First-principles data

Cs2Pd3S4 (space group Fmmm) by HISS → calculated bandgap energy 2.80 eV
CuRh4(110) surface (space group I4/m), 4.2 Å film by rev-vdW-DF2 → calculated bandgap energy 0.00 eV
wolframite-type GaTaO4 (space group P2/c), (010) surface, 5.6 Å film by r2SCAN (remark: doubtful: the cells may differ in a second way, such as a distortion that only some of them made, so their differences needn't come from the stated change) → calculated bandgap energy 4.27 eV [observed: bulk GaTaO4 (P2/c): band gap 4.61 eV (powder, diffuse reflectance)]
K6O2Se(11-20) surface (space group P-31m), 3.4 Å film by HSE06 → calculated bandgap energy 1.64 eV
Br6Rb2Zr (space group Fm-3m) by HSE06 → calculated bandgap energy 3.94 eV
SrMnO3 (space group Pm-3m) by PBEsol+DMFT → calculated bandgap energy 1.36 eV [observed: SrMnO3 (4H hexagonal perovskite, P63/mmc): band gap 2.5 eV (film, UV-Vis transmission)]
Al3Nb2Zn(10-10) surface (space group P63/mmc), 4.4 Å film by optB88-vdW → calculated bandgap energy 0.00 eV
Au2HfZn, (110)-oriented slab, about 9 Å thick, with Sc for the outermost Hf by HSE06 → calculated bandgap energy 0.00 eV
Co3Fe(100) surface (space group I4/mmm), 8.7 Å film by r2SCAN → calculated bandgap energy 0.00 eV
IO2PbSb, (110)-oriented slab, about 11 Å thick (on the ordered crystal's own axes), with Br for the outermost I by HSE06 → calculated bandgap energy 3.31 eV
AlAs4Ga3In2Sb2 (space group P1) by optB88-vdW → calculated bandgap energy 0.00 eV
Ir5Mn (space group Cmmm) by PBEsol → calculated bandgap energy 0.00 eV